Calculated properties

With MACE-MPA-0 (machine-learned potential), we obtain for CdZn₃SeTe₃ [P3m1] (remark: without LO-TO splitting) a highest-frequency Γ mode without LO–TO splitting of 186 cm-1.
With DFT-LDA, we obtain for CeRu4P12 [Im-3] (remark: without LO-TO splitting) a highest-frequency Γ mode without LO–TO splitting of 438 cm-1.
With GGA-PBE, we obtain for half-Heusler MgNiBi [F4̄3m] (remark: without LO-TO splitting) a highest-frequency Γ mode without LO–TO splitting of 215 cm-1.
Calculations on zinc-blende GaP [F-43m] with GFN1-xTB (tight binding) (remark: without LO-TO splitting) yield a highest-frequency Γ mode without LO–TO splitting of 300 cm-1. In experiments on it, the highest zone-centre phonon is 366 cm⁻¹ (300 K, infrared reflectivity).
With DFT-LDA, we obtain for GaS [R3̄m] (remark: without LO-TO splitting) a highest-frequency Γ mode without LO–TO splitting of 364 cm-1. Measurements on GaS (3R rhombohedral R-3m) find a highest zone-centre phonon of 362 cm⁻¹ (film, Raman).
With SevenNet-0 (machine-learned potential), we obtain for willemite-II Si₃N₄ (P = 4 GPa) (remark: without LO-TO splitting) a highest-frequency Γ mode without LO–TO splitting of 936 cm-1. In the lab, Si3N4 (beta, P63/m) at ambient pressure shows a highest zone-centre phonon of 1045 cm⁻¹ (ceramic, 300 K, micro-Raman).
Calculations on La₂TiGaO₆ [P4/mmm] with MACE-MPA-0 (machine-learned potential) (remark: without LO-TO splitting) yield a highest-frequency Γ mode without LO–TO splitting of 627 cm-1.
Calculations on Ge₂ZrTiO₆ [P4mm] with SevenNet-0 (machine-learned potential) (remark: without LO-TO splitting) yield a highest-frequency Γ mode without LO–TO splitting of 881 cm-1.
Calculations on YAlO3 [Pnma] with r²SCAN (remark: without LO-TO splitting) yield a highest-frequency Γ mode without LO–TO splitting of 737 cm-1.
Calculations on Ag9In2Sb [P2/m] with MACE-MPA-0 (machine-learned potential) (remark: without LO-TO splitting) yield a highest-frequency Γ mode without LO–TO splitting of 128 cm-1.
Calculations on cubic BaSnO₃ (+2.4% biaxial strain in (110), no Poisson relaxation) with GGA-PBE (remark: without LO-TO splitting) yield a highest-frequency Γ mode without LO–TO splitting of 522 cm-1. In the lab, BaSnO3 (cubic perovskite, Pm-3m) shows a highest zone-centre phonon of 723 cm⁻¹ (single crystal, LO3 mode, flux-grown, far-IR spectroscopy).
Calculations on AgCu₃Co₂Sb₂ [R3m] with MACE-MPA-0 (machine-learned potential) (remark: without LO-TO splitting) yield a highest-frequency Γ mode without LO–TO splitting of 245 cm-1.